Simulation summary

HSE06 gives Cu2CdSiTe2S2 (C2) a calculated least direct gap of 1.62 eV.

r²SCANh gives monoclinic RbNbS5 (#14) a calculated least direct gap of 2.27 eV, a calculated band gap with spin-orbit coupling of 2.22 eV, a density of 3.19 g/cm³ and an energy above competing phases of -2 meV/atom.

HSE06 predicts that tetragonal Ga4GeSb2Se (#121) has a calculated least direct gap of 0.65 eV.

r²SCAN+U gives CrF3 (R-3c) a calculated least direct gap of 3.56 eV.

In experiments on CaTiO3 (Pnma), the smallest direct gap is 3.5 eV (orthorhombic perovskite, Gamma-Gamma, approximate) and the density is 4 g/cm³ (perovskite, approximate). HSE06 gives orthorhombic calcium titanium oxide (#62) a calculated least direct gap of 3.95 eV, a density of 4.08 g/cm³ and an energy above competing phases of -16 meV/atom.

HSE06 predicts that rhombohedral Sr2PBr (#166) has a calculated least direct gap of 2.36 eV.

In experiments on Tl2InGaTe4 (alloy, I4/mcm), the band gap is 0.88 eV (photocurrent spectrum). r²SCAN+rVV10 predicts that Tl2InGaTe4 (I-42m) has a calculated least direct gap of 0.84 eV.

When SnO2 (rutile, P42/mnm) is measured, the band gap is 3.7 eV. HSE06 gives trigonal SnO2 (stannic oxide) (#152) a calculated least direct gap of 3.47 eV.